First-principles data

We ran PBEsol on a thin (110)-oriented layer of Os2BeSi (approximately 8 Å thick, indexed in the ordered unit cell, with Cd on the outermost Be sites) and found that its density of states within about 0.2 eV of the Fermi level is 0.740 states/eV per atom. When B11 AgZr(100) surface (6.9 Å thick) is calculated with PBEsol, the work function is 3.58 eV. When Zn3Mg5Se6Te2 [P1] is calculated with LDA, the density is 4.261 g/cm³, the mean distance to the nearest neighbour is 2.485 Å, the lattice constant a is 7.953 Å, the lattice constant b is 7.967 Å, the lattice constant c is 8.335 Å and the mean distance from Zn to its 4 nearest neighbours is 2.489 Å. We ran PBE+D3(BJ) on a freestanding sheet of BiSbTe3 [Cm] (1 monolayer) and found that its theoretical smallest direct gap is 1.097 eV. We ran r²SCAN on a neutral In vacancy (site 4 of 5) in a sheet of In5GaSe6 (36-atom cell) and found that its height between the outermost atoms is 5.511 Å, its mean outward shift of the defect site's first shell of neighbours is -0.644 Å and its largest shift of a host atom is 0.992 Å. When Ge substituting for Al (6-fold site) in Al2SiO5 [Pnnm] (1 in 8) is calculated with PBEsol, the lattice constant a is 7.835 Å, the lattice constant b is 7.969 Å, the lattice constant c is 5.665 Å, the mean distance from the doped site to its 6 nearest neighbours is 2.082 Å and the change in volume per atom is 2.571 %. When C14 Mg2Sr [P6_3/mmc] is calculated with PBEsol, the density is 2.478 g/cm³, the mean distance to the nearest neighbour is 3.321 Å, the lattice constant a is 6.442 Å, the lattice constant c is 10.16 Å and the mean distance from Sr to its 16 nearest neighbours is 3.776 Å. When Mg2Sr (P63/mmc) is measured, a = 6.484 Å. When the (11-20) surface of δ-WN [P-6m2] (10.0 Å film) is calculated with PBE, the work function is 4.45 eV. In experiments on WN (phase not stated), the work function is 5 eV. When a freestanding sheet of α-PtO2 [P6_3mc] (1 monolayer) is calculated with PBE0@PBE, the ionization energy is 8.62 eV. We ran SevenNet-l3i5 (machine-learned potential) on the (001) surface of TiNiGe [Pnma] (10.6 Å film) and found that its surface energy is 1.84 J/m². When MoVN2 [P6_3/mmc] is calculated with AM05, the density of states within about 0.2 eV of the Fermi level is 0.426 states/eV per atom. When a freestanding sheet of 3R-MoSe2 [R3m] (2 ML) is calculated with MS2 (remark: doubtful), the ionization energy is 5.31 eV. We ran LDA on the (100) surface of PtPdSi [I-4m2] (12.1 Å film) (remark: doubtful: it includes the strain energy of another functional's geometry) and found that its surface energy is 1.58 J/m². We ran r²SCAN on Ni2Si [Pnma] and found that its density of states within about 0.4 eV of the Fermi level is 0.402 states/eV per atom. We ran PBE+D3(BJ) on ordered Sn0.5Ge0.5Se2 [P2/m] and found that its volume is 23.7 Å³ per atom. We ran PBE on ZnSe [P4_2/mnm] and found that its formation energy is -0.66 eV per atom. Measurements on ZnSe (F-43m) find a formation enthalpy of -163.2 kJ/mol (298 K). When Sn_Al in Al2ZnO4 [I4_1/amd] (1 out of 8) is calculated with MACE-MPA-0+D3(BJ) (machine-learned potential), the substitution energy is 4.76 eV. When ordered Ga0.75Al0.25As(11-20) surface [P3m1] (6.0 Å thick) is calculated with LDA, the theoretical smallest direct gap is 0.927 eV. Measurements on Ga0.75Al0.25As (alloy, F-43m) find a band gap of 1.81 eV (film, 300 K, direct, reflectivity). When As_S (next to 3 Ta) in WTaS2Se2 [P3m1] (1 out of 8) is calculated with PBE+D3(BJ), the substitution energy is 2.30 eV. When Ge3Sb2S3Te3 [Cm] is calculated with LDA, the electron effective mass is 0.17 electron masses. When wurtzite CuCl is calculated with HSEsol, the theoretical smallest direct gap is 2.252 eV. In experiments on CuCl (F-43m), the band gap is 3.4 eV (direct). We ran PBEsol+D3 on the (110) surface of AlN [F-43m] (6.2 Å film) and found that its ionization energy is 5.80 eV. Experimentally, AlN (P63mc) has an ionisation energy of 9.5 eV (air-exposed epitaxial film, unchanged after sputter and anneal, synchrotron ARUPS). When SnIn2SiO7 [Cm] is calculated with SevenNet-0 (machine-learned potential), the volume is 13.9 Å³ per atom. When neutral V_O (next to 2 Cd, 1 Sn and 1 Zn) in SnZnCdO4 [Imma] (relative to the pure elements, supercell of 28 atoms) is calculated with MACE-MPA-0 (machine-learned potential), the formation energy is 3.60 eV.